| Compound | Space group | Case | experiment | Method | Remark | Result |
|---|---|---|---|---|---|---|
| PdNi$_{3}$Ge$_{2}$Si$_{2}$ | Pm | -2% uniaxial strain parallel to [100] | - | PET-OMat-S (machine-learned potential) | - | atomic volume 13.6 Å^3/atom |
| AsB$_{3}$O$_{6}$ | C2 | - | - | LDA | - | computed band-gap energy 4.59 eV |
| ilmenite-type ZnSnO3 | R-3 | +0.5% biaxial strain in the (10-10) plane | - | rigid-ion Morse (force field) | - | atomic volume 11.3 Å^3/atom |
| clinoenstatite (MgSiO$_{3}$) | P2$_{1}$/c | +1.6% equibiaxial strain in (010) | unstrained MgSiO3 (P21/c): volume = 10.39 Å³/atom (diffraction) | rigid-ion Morse (force field) | - | atomic volume 11.0 Å^3/atom |
| PtNiGe2 | Pmc21 | -2.4% uniaxial strain along [010] | - | PBEsol | - | a 3.595 Å; lattice parameter b 5.830 Å; lattice constant c 5.547 Å; ρ 11.40 g/cm3; mean nearest-neighbour distance 2.393 Å; shortest Ge–neighbor distance in the first coordination shell 2.374 Å |
| HgZnSTe | R3m | - | - | PET-OMat-S (machine-learned potential) | - | minimum optical phonon frequency ω$_{min}$ at the Γ point (imaginary modes negative) 29.05 cm⁻¹ |
| Mn2PCl | P3m1 | - | - | LDA | doubtful | electronic density of states near the Fermi level (within about 0.2 eV) 0.426 states/eV per atom; spin polarization near the Fermi level -22.95 % |
| β-tin Si | - | +2.4% uniaxial strain parallel to [110] | unstrained Si (Fd-3m): volume = 20.02 Å³/atom (300 K, diffraction) | PET-OMAD-S (machine-learned potential) | - | atomic volume 15.2 Å^3/atom |
| Cd4SeSTe2 | Pm | ε_biax = -2.4% in the (001) plane | - | r²SCAN | - | longest S bond length in the first coordination shell 2.612 Å; strain along the (001) plane normal 2.639 % |
| V$_{3}$Co$_{2}$NiSi$_{3}$ | P3m1 | +0.8% uniaxial strain parallel to [1-100] | - | PBE | - | atomic volume 13.6 Å^3/atom |
| W3S5Te | - | sheet | - | GFN1-xTB (tight binding) | - | conduction-band effective mass 0.90 m0 |
| GeSiO4 | C2221 | - | - | PBE | - | a 7.164 Å; lattice parameter b 7.171 Å; lattice constant c 7.111 Å; ρ 2.995 g/cm3; mean nearest-neighbour distance 1.667 Å |
| BN | F-43m | - | bulk modulus = 400 GPa (cubic) | rev-vdW-DF2 | - | bulk elastic modulus 379 GPa |
| CdCaCl$_{4}$ | - | ultrathin sheet | - | HSE06@PBE | - | E$_{vac}$ − E$_{VBM}$ 9.03 eV |
| YSc$_{2}$InN$_{4}$ | Pmm2 | - | - | rSCAN | - | computed band-gap energy 1.15 eV |
| BiSbSeTe$_{2}$ | - | ultrathin sheet | - | WC | doubtful: it includes the strain energy of another functional's geometry | formation energy per atom -0.19 eV/atom |
| LiBiTi$_{2}$O$_{6}$ | R3 | - | - | r²SCAN | doubtful | shortest Bi–neighbor distance in the first coordination shell 2.319 Å |
| KFeTe2 | C2/c | - | - | HSE06 | - | computed band-gap energy 1.22 eV |
| As1 Bi1 O4 S4 Ta2 | - | ultrathin sheet, cell parameters taken from BiPTa2O4S4 | - | HSE06 | doubtful | electron affinity 3.74 eV |
| LiScO2 | R-3m | - | - | rigid-ion Morse (force field) | - | atomic volume 10.2 Å^3/atom |
| TmN | Fm-3m | +3.6% shear, axes [001] and [110] | - | PBE | - | magnetization M 0.95 μ_B/atom |
| K4ZnAs2 | R-3m | - | - | LAK | doubtful: it includes the strain energy of another functional's geometry | formation energy per atom -0.58 eV/atom |
| ordered Ta$_{0.5}$Nb$_{0.5}$P | C2 | Imm2 site ordering | - | WC | doubtful: it includes the strain energy of another functional's geometry | configurational energy relative to the ordered Pc structure containing 38% unlike pairs -0.635 meV atom⁻¹ |
| wurtzite CuCl | P6$_{3}$mc | ε = +2% along [1-100], all other strain components zero | - | PBE | - | E$_{strain}$ 1.111 meV atom⁻¹; applied uniaxial stress (σ > 0 for tension) 1.193 GPa |